[DFT (LDA)] lanthanum yttrium oxide in Cm (remark: doubtful: it includes the strain energy of another functional's geometry): formation energy = -3.74 eV per atom
[DFT-PBE] B3 hafnium nitride, -2.4% biaxial strain in the (001) plane: density of states within about 0.2 eV of the Fermi level = 0.318 states/eV per atom, mean Fermi velocity = 7.455 10⁵ m/s, energy relative to the unstrained cell = 16.58 meV/atom, mean in-plane stress, positive in tension = -7.660 GPa
[DFT-PBE] ordered In₀.₂₅Ga₀.₇₅Sb in R3m, at 8 GPa (remark: doubtful: the gap is so narrow that the bands may be crossed or inverted): theoretical band gap = 0.11 eV [measured: In0.25Ga0.75Sb (alloy, F-43m) at ambient pressure: band gap 0.5 eV (polycrystal, 300 K, electrical and optical)]
[DFT-r2SCAN] CsI in Fm-3m, +3% biaxial strain in the (001) plane, other dimensions held (remark: without LO-TO splitting): highest zone-center phonon frequency = 64 cm⁻¹ [measured: unstrained CsI (Pm-3m): highest zone-centre phonon 63.7 cm⁻¹ (give or take 1.7)]
[CHGNet 0.3.0 (machine-learned potential)] ordered Mg₀.₂₅Cd₀.₅Zn₀.₁₂₅Hg₀.₁₂₅Te in Imm2, -1% biaxial strain in the (001) plane: energy relative to the unstrained cell = 0.210 meV/atom, mean in-plane stress, positive in tension = -0.103 GPa
[GFN1-xTB (tight binding)] ordered In₀.₂₅Ga₀.₂₅Al₀.₅P in Pm, -0.75% uniaxial strain along [010]: volume = 22.6 Å³ per atom
[DFT-PBEsol] Mg2Zn2S3Se in P3m1: theoretical smallest direct gap = 1.994 eV
[DFT-PBEsol] NbTaO₅ in Pm, +3% biaxial strain in the (001) plane: lattice constant a = 3.956 Å, lattice constant b = 3.972 Å, lattice constant c = 6.691 Å, density = 5.849 g/cm³, mean distance to the nearest neighbour = 1.956 Å, shortest distance from Ta to its first shell of neighbours = 1.928 Å
[DFT-PBEsol] PtRu in P6̄m2: density of states within about 0.2 eV of the Fermi level = 1.355 states/eV per atom, mean Fermi velocity = 3.654 10⁵ m/s
[SevenNet-l3i5+D3(BJ) (machine-learned potential)] ZrNBr, sheet, +2% biaxial strain in its plane (remark: without LO-TO splitting): highest zone-center phonon frequency = 580 cm⁻¹
[HSEsol] MnNa₂O₃ in C2/m (remark: not the ground state): largest spin moment on one atom = 3.039 μB
[Stillinger-Weber (force field)] ordered ZnS₀.₇₅Se₀.₂₅ in P3m1: bulk modulus = 84 GPa